Calculated properties

Formula, Space group, System, measured, Method, Computed bandgap energy [eV]
monoclinic LaO4P, #14, -, band gap = 8.7 eV, HSEsol, 7.56
trigonal Ba3Bi2O9Te, #165, -, -, LAK, 2.86
kesterite-type Cu2S4SnZn, -, -, -, revPBE+D3, 0.26
rhombohedral B6ClK3O10, #160, with r2SCAN cell and atomic positions, -, LAK, 5.98
α-CoI2, P-3m1, on the r2SCAN+U+rVV10 structure, -, HLE17, 1.24
trigonal Ba3MgO9Ta2, #164, with r2SCAN cell and atomic positions, -, PBE0, 5.64
CsBi3Se5, Pnma, -, -, HSE, 1.48
Bi3(TeO6)(BO3), P63, on the r2SCAN structure, -, QSGW, 5.53
monoclinic CrO4Sr, -, -, "optical gap = 2.45 eV (taken as an indirect gap, at an unstated temperature, by optical absorption, on a single crystal)", HSE06+D3, 4.43
orthorhombic Rh2S3, #60, with r2SCAN cell and atomic positions, "band gap = 0.8 eV (orthorhombic, thermal gap)", HSE06 with spin-orbit coupling, 1.14
orthorhombic GeTe4Zr, #36, -, "optical gap = 0.5 eV (roughly, an indirect gap, at room temperature, from a Tauc plot, on bulk flakes)", DFT-LDA, 0.10
beta-GeS2, #14, based on the r²SCAN-rVV10 crystal structure, GeS2 (phase not stated): band gap = 3.4 eV, DD-RSH-CAM with spin-orbit coupling, 4.38